r²SCAN+U gives BaFeBO4 (space group P312) a largest atomic moment of 3.70 μB, a magnetisation of 0.00 T and a lead of parallel spins over the best other order of -105.4 meV per magnetic atom.

r2SCAN gives orthorhombic Sc$_{2}$MnFeSi$_{2}$ (space group Pmc2$_{1}$) a largest atomic moment of 3.31 μB, a magnetisation of 0.00 T, a size of the spin polarisation at Fermi level of 0.0 % and a lead of parallel spins over the best other order of -71.3 meV per magnetic atom.

r²SCAN+rVV10 predicts that orthorhombic Li$_{2}$MnCl$_{4}$ (space group Imma) has a largest atomic moment of 4.42 μB, a magnetisation of 0.00 T and a lead of parallel spins over the best other order of -4 meV per magnetic atom.

r2SCAN predicts that type-d potassium copper fluoride has a largest atomic moment of 0.73 μB, a magnetisation of 0.00 T and a lead of parallel spins over the best other order of -52 meV per magnetic atom. When it is measured, the ordered moment is 0.48 μB (polytype d, for Cu).

PBE gives rhombohedral RbMnBr$_{4}$ (space group R$\bar{3}$) a largest atomic moment of 3.60 μB, a magnetisation of 0.22 T and a lead of parallel spins over the best other order of 53 meV per magnetic atom.

r²SCAN+rVV10 predicts that orthorhombic RbScVF$_{6}$ (space group Imma) has a largest atomic moment of 2.19 μB, a magnetisation of 0.00 T and a lead of parallel spins over the best other order of -3 meV per magnetic atom.

r2SCAN predicts that tetragonal Cu$_{2}$MnFeS$_{4}$ (space group I$\bar{4}$2m) has a largest atomic moment of 4.03 μB, a magnetisation of 0.07 T, a size of the spin polarisation at Fermi level of 37 % and a lead of parallel spins over the best other order of -147.7 meV per magnetic atom.

r2SCAN predicts that cubic Lu$_{2}$CoIn (space group Fm$\bar{3}$m) has a largest atomic moment of 1.79 μB, a magnetisation of 0.00 T, a size of the spin polarisation at Fermi level of 0.0 % and a lead of parallel spins over the best other order of -6 meV per magnetic atom.

r²SCAN+U gives monoclinic KMn$_{2}$F$_{6}$ (space group Cm) a largest atomic moment of 4.07 μB, a magnetisation of 0.70 T and a lead of parallel spins over the best other order of 17 meV per magnetic atom.

r²SCAN+U predicts that monoclinic MnFeF$_{8}$ (space group C2/m) has a largest atomic moment of 3.19 μB, a magnetisation of 0.00 T and a lead of parallel spins over the best other order of -2 meV per magnetic atom.

PBE gives cubic Ru$_{2}$CrGe (space group Fm$\bar{3}$m) a largest atomic moment of 2.13 μB, a magnetisation of 0.00 T, a size of the spin polarisation at Fermi level of 0.0 % and a lead of parallel spins over the best other order of -54 meV per magnetic atom. In experiments on it, the ordered moment is 1.45 μB (Heusler, for Cr, powder neutron diffraction).

r2SCAN gives monoclinic LiY$_{2}$NiO$_{6}$ (space group P2$_{1}$/c) a largest atomic moment of 0.16 μB, a magnetisation of 0.11 T, a size of the spin polarisation at Fermi level of 100 % and a lead of parallel spins over the best other order of 27 meV per magnetic atom.

r²SCAN+U gives KFeO2 (space group I-42d) a largest atomic moment of 3.68 μB, a magnetisation of 0.00 T and a lead of parallel spins over the best other order of -305 meV per magnetic atom. In experiments on KFeO2 (Pbca), the ordered moment is 3.91 μB (for Fe, neutron powder diffraction).

r²SCAN+U gives SrGdMo2O6 (space group P21) a largest atomic moment of 6.87 μB and a magnetisation of 0.00 T.

r²SCAN+U gives monoclinic Ba$_{2}$Fe$_{2}$O$_{5}$ (dibarium ferrite) (space group C2/m) a largest atomic moment of 3.78 μB, a magnetisation of 0.00 T and a lead of parallel spins over the best other order of -273 meV per magnetic atom. In experiments on BaFeO2.5 (monoclinic vacancy-ordered perovskite, P21/c), the ordered moment is 4.2 μB (for Fe, 300 K, neutron powder diffraction).

r²SCAN+rVV10 gives tetragonal NaSr$_{2}$GdTe$_{4}$ (space group I$\bar{4}$m2) a largest atomic moment of 7.03 μB, a magnetisation of 0.00 T and a lead of parallel spins over the best other order of -4.6 meV per magnetic atom.